Computed values

tetragonal CsTiICl₂ [P4/mmm], under uniaxial strain of -0.75% in the [100] direction / revPBE / net magnetic moment μ 0.40 μB/atom
rhombohedral manganese aluminum boride (MnAl₂B₆) [R3̄m] / DFT-PBE / formation energy per atom -0.11 eV/atom
cubic ordered Ba₀.₇₅Ca₀.₂₅ [Fm3̄m] / DFT-PBE / DOS within ~0.2 eV of E_F 1.651 states/eV per atom / ΔE relative to P63/mmc -4.26 meV/atom
trigonal ordered WS₁.₅Se₀.₅ [P3m1] / GW (G0W0@LDA) (remark: doubtful) / computed E_g^dir 1.882 eV
trigonal tantalum tungsten molybdenum nitride (TaWMo₂N₄) [P3m1], +1% [0001] uniaxial strain, lateral dimensions fixed / vdW-DF-C09 / DOS within ~0.4 eV of E_F 0.417 states/eV per atom
Sc₂Se₂Te, two-dimensional structure / DFT-PBEsol / harmonic average of the effective mass of holes over crystal directions 0.171 m_0
tetragonal CoNiCu₂ intermetallic [P4mm], -1.2% biaxial strain parallel to (001) / DFT (LDA) / lattice parameter a 2.418 Å / c-axis lattice parameter 7.102 Å / mass density 9.787 g/cm3 / average distance from each atom to its closest neighbor 2.401 Å / shortest Cu–neighbor distance in the first coordination shell 2.418 Å / distance from Cu to its farthest first-shell neighbor 2.506 Å
rhombohedral ordered Mg₀.₅Cd₀.₅S [R3m], (101̄0) biaxial strain, ε_∥ = +3%, ε_⊥ = 0 / DFT-PBEsol / lowest q = 0 optical phonon frequency ν_opt (minus sign if imaginary) 65.70 cm⁻¹
t-ZrO₂, +1.2% biaxial strain parallel to (001) / optB88-vdW (remark: without LO-TO splitting) / highest phonon wavenumber at q = 0 (without LO–TO splitting) 622 cm⁻¹ [observed: unstrained ZrO2 (tetragonal, P42/nmc): highest zone-centre phonon 648 cm⁻¹ (powder, Raman spectroscopy)]
LaVO3 [Pnma] / DFT-PBE / DOS within ~0.4 eV of E_F 0.493 states/eV per atom / degree of spin polarisation around E_F 96.82 % / largest atomic spin magnetic moment 1.759 μ_B [observed: ordered moment 1.3 μB (distorted perovskite, for V, neutron scattering)]
trigonal scandium indium nitride (Sc₂InN₃) [P3̄m1] / r2SCAN+D3(BJ) / harmonic average of the effective mass of holes over crystal directions 0.423 m_0
trigonal vanadium molybdenum nitride (VMoN₂) [P3̄m1] / DFT (r2SCAN) / volume per atom 9.3 Å3/atom
PbZnTe2 [P-4m2] / DFT-PBEsol / mass density 6.117 g/cm3 / average distance from each atom to its closest neighbor 2.765 Å / lattice parameter a 4.484 Å / c-axis lattice parameter 7.126 Å / mean distance d_avg of the 4 nearest atoms from the Pb site 3.102 Å
orthorhombic In₃AsSb₂ [Imm2], (001) biaxial strain, ε_∥ = +2.25%, ε_⊥ = 0 / DFT-PBEsol / lowest q = 0 optical phonon frequency ν_opt (minus sign if imaginary) 42.64 cm⁻¹
orthorhombic ZrNbZn₂ intermetallic [Amm2] / PET-OMat-S (machine-learned potential) / formation energy per atom -0.10 eV/atom
orthorhombic ordered BaFe₂S₁.₅Se₁.₅ [Amm2], sheared by +3% between the [010] and [001] axes / WC (remark: doubtful) / DOS within ~0.4 eV of E_F 0.706 states/eV per atom / E_strained − E_unstrained 1.425 meV/atom / σ_shear 0.737 GPa
MnAl [Pm-3m] / DFT (r2SCAN) / net magnetic moment μ 1.65 μB/atom
tetragonal ordered PbZr₀.₅Ti₀.₅O₃ [I4/m], -1% biaxial strain parallel to (110) / PET-OMat-S (machine-learned potential) / volume per atom 13.3 Å3/atom
monoclinic ZnNS₃ [C2/m] / vdW-DF-cx (remark: doubtful) / DOS within ~0.2 eV of E_F 0.146 states/eV per atom
NbSiC2 [P-4m2] / RPBE / DOS within ~0.2 eV of E_F 0.674 states/eV per atom / ⟨v_F⟩ 3.344 10⁵ m/s
W₂HfS₃Se₃, two-dimensional structure / DFT-PBE / computed E_g^dir 0.518 eV
monoclinic GaB₅N₄P₂ [Cm] / PBE+D3(BJ) / mass density 2.700 g/cm3 / average distance from each atom to its closest neighbor 1.572 Å / lattice parameter a 14.63 Å / lattice parameter b 2.806 Å / c-axis lattice parameter 9.028 Å / ∠(a, c) of the conventional cell 126.7 °
cubic ZrRh₃ intermetallic [Pm3̄m], in the VRh₃ lattice / DFT-PBEsol (remark: without LO-TO splitting) / highest phonon wavenumber at q = 0 (without LO–TO splitting) 286 cm⁻¹
trigonal Cd₂AsCl [P3m1], under uniaxial strain of -2% in the [0001] direction / DFT-PBEsol (remark: without LO-TO splitting) / highest phonon wavenumber at q = 0 (without LO–TO splitting) 211 cm⁻¹